Simulation summary

TiNb3 in P4/mmm / PET-MAD-S 1.6 (machine-learned potential) / stiffness matrix element C44: 9.97 GPa / Poisson's ratio from the Hill-averaged bulk and shear moduli: 0.446
graphite (C) in P63/mmc, +0.5% biaxial strain in the (0001) plane / rev-vdW-DF2 / out-of-plane strain ε⊥ for the (0001) orientation: 0.070 %
rock-salt NaCl / GW (G0W0 from PBEsol) / computed VBM–CBM gap: 8.02 eV [measured: band gap 9.1 eV]
trigonal PdAgSn2 in #164 / PBEsol / compression modulus: 93 GPa
trigonal lithium zirconium nitride in #164, +2% uniaxial strain along [11-20] / PBEsol / lattice parameter along the a axis: 3.267 Å / unit-cell edge length c: 5.395 Å / ρ_calc: 4.383 g cm⁻³ / average distance from each atom to its closest neighbor: 2.095 Å / shortest bond length from N to its first coordination sphere: 2.063 Å / first-shell N bond distance (max.): 2.252 Å [measured: unstrained Li2ZrN2 (P-3m1): a = 3.285, c = 5.461 Å (powder diffraction)]
rhombohedral Sr2AsBr in #166 / PBEsol (remark: doubtful) / electron band mass: 0.41 m₀
trigonal ZrNbN in #156 / r2SCAN / DOS near EF (about ±0.2 eV): 0.256 states/eV per atom / mean magnitude of the group velocity on the Fermi surface: 4.134 10⁵ m/s / arithmetic mean of the Voigt and Reuss shear moduli: 107.3 GPa / aggregate Young's modulus Y (VRH): 275.5 GPa / stiffness matrix element C11: 380.9 GPa / stiffness matrix element C12: 133.1 GPa
tetragonal Al2AsP in #115, 2 + 2 superlattice / PBEsol / mean atomic volume: 21.7 A^3/atom